First-principles data

PBEsol predicts that K2O4W (C2/m, no. 12) (at p = 6 GPa) has a lattice parameter a of 11.92 Å, a lattice parameter b of 5.703 Å, a c-axis lattice parameter of 6.892 Å, a calculated density of 4.952 g/cm3, a mean NN distance of 2.006 Å and a distance from oxygen to the closest atom in its first coordination shell of 1.778 Å. In the lab, K2O4W (C2/m) shows a = 12.39, b = 6.105, c = 7.56 Å (crystal structure determination, on the paper's own axes). In the lab, K2O4W (monoclinic, C2/m) at ambient pressure shows a density of 4.208 g/cm³.
PBEsol predicts that a two-dimensional crystal of CuO2Sn (remark: doubtful) has a mean density of states in a window of roughly ±0.2 eV centred on E_F of 0.239 states/eV per atom.
PBE+D3(BJ) predicts that S4SnV (P3m1, no. 156) (using the VSnSe4 cell parameters) has a mean NN distance of 2.515 Å and a ⟨d⟩ from the S site to its 3 NNs of 2.516 Å.
PBE+D4 gives BGaNP (P-6m2, no. 187) (biaxially strained by +2.4% in the (0001) plane) a volume of 15 Å^3/atom.
r2SCAN gives B3Cr2W (Amm2, no. 38) (remark: doubtful: it includes the strain energy of another functional's geometry) a formation enthalpy of -0.4 eV atom⁻¹.
PBE predicts that CdMgO3Zn (P3m1, no. 156) has a lattice parameter a of 3.138 Å, a c-axis lattice parameter of 7.793 Å, a calculated density of 6.251 g/cm3, a mean NN distance of 2.192 Å, a distance from magnesium to the closest atom in its first coordination shell of 2.150 Å and a first-shell Mg bond distance (max.) of 2.162 Å.
r2SCAN predicts that AgAsClCo (R3m, no. 160) has a harmonic average of the effective mass of holes over crystal directions of 3.275 m0.
r2SCAN+rVV10 gives ordered In0.2Al0.8Sb (R3m, no. 160) (at p = 2 GPa) (remark: doubtful) a conduction-band effective mass of 0.31 m0.
PBE predicts that AsBiPb2S6 (C2/m, no. 12) has a mean density of states in a window of roughly ±0.2 eV centred on E_F of 0.568 states/eV per atom.
HSE06 gives wurtzite ZnSe (P63mc) a calculated direct gap E_g,dir of 2.541 eV. Experiment gives ZnSe (P63mc) a band gap of 2.8 eV (wurtzite).
PBEsol predicts that FePd2Pt (Fm-3m, no. 225) has a volume of 14 Å^3/atom.
PBEsol gives FeNi6Pt (Fm-3m, no. 225) (-1.5% strain applied along the [111] axis) a net spin moment of 0.9 μB/atom.
PBE+D3(BJ) gives In2STe2 (R3m, no. 160) (remark: doubtful) a c-axis lattice parameter of 28.37 Å.
PBEsol gives ordered CdS0.5Se0.5 (Pmc2_1, no. 26) (ordered, space group Pmc21, 67% unlike pairs) (remark: doubtful: it includes the strain energy of another functional's geometry) a total energy with respect to the Pm-ordered phase of -0.940 meV per atom.
LAK predicts that 2H-CSi (starting prototype: wurtzite) has a calculated direct gap E_g,dir of 4.914 eV. When CSi (cubic, F-43m) is measured, the smallest direct gap is 6.0 eV (300 K).
PBE gives BiLiO3 (R-3, no. 148) (remark: doubtful) a harmonic average of the effective mass of holes over crystal directions of 3.772 m0.